Simulation summary

| crystal | symmetry | system | method | result | measured |
|---|---|---|---|---|---|
| NaYAsBr | No. 160 | +2% biaxial strain in (0001), no Poisson relaxation | DFT-LDA | static dielectric constant 15 | - |
| thortveitite-type In2Ge2O7 | - | +2% uniaxial strain parallel to [010] | HSE06@PBE | calculated smallest direct gap 3.694 eV | unstrained In2Ge2O7 (C2/m): band gap 4.43 eV |
| SiSn | P63/mmc | - | GGA-PBEsol | mean atomic volume 22 Å³/atom | - |
| CdBiO2Cl | No. 63 | - | GGA-PBEsol | mean atomic volume 18 Å³/atom | CdBiO2Cl (P21/m): volume 18.65 Å³/atom (293 K, diffraction) |